{"compound": "elpasolite dipotassium sodium aluminum hexafluoride", "system": "(111) biaxial strain, ε = -0.75%", "method": "PBEsol", "lowest zone-center optical phonon frequency (negative if imaginary) [cm-1]": 37.29, "ε∞ (isotropic average)": 2.030, "zero-frequency electronic refractive index (directional average)": 1.425, "optical anisotropy Δn (ne − no)": 0.000, "lab value": "unstrained K2NaAlF6 (Fm-3m): refractive index = 1.376 (at 589 nm)"}
{"compound": "In2CTe", "space_group": "R3m", "system": "(0001) plane strained biaxially by +2%, remaining dimensions unchanged", "method": "MACE-MPA-0 (machine-learned potential)", "lowest zone-center optical phonon frequency (negative if imaginary) [cm-1]": 45.61}
{"compound": "ThPtSn intermetallic", "space_group": "F-43m", "method": "PBEsol", "lowest zone-center optical phonon frequency (negative if imaginary) [cm-1]": 113.1}
{"compound": "ordered CdSe0.5Te0.5", "space_group": "R3m", "system": "(0001) biaxial strain, ε = -1%", "method": "revPBE+D3(BJ)", "lowest zone-center optical phonon frequency (negative if imaginary) [cm-1]": 22.92}
{"compound": "yttrium scandium nitride YSc2N3", "space_group": "Immm", "method": "rev-vdW-DF2", "lowest zone-center optical phonon frequency (negative if imaginary) [cm-1]": 136.9}
{"compound": "PtNiCo2 intermetallic", "space_group": "P4mm", "method": "PET-OMat-S (machine-learned potential)", "lowest zone-center optical phonon frequency (negative if imaginary) [cm-1]": 135.8}
{"compound": "Zn6SSe3Te2", "space_group": "P3m1", "method": "PET-OMat-S+D3(BJ) (machine-learned potential)", "lowest zone-center optical phonon frequency (negative if imaginary) [cm-1]": 24.99}
{"compound": "ruthenium silicide RuSi2", "space_group": "Fm-3m", "system": "constrained to the CoSi2 lattice", "method": "PET-MAD-S 1.6 (machine-learned potential)", "lowest zone-center optical phonon frequency (negative if imaginary) [cm-1]": 364.6}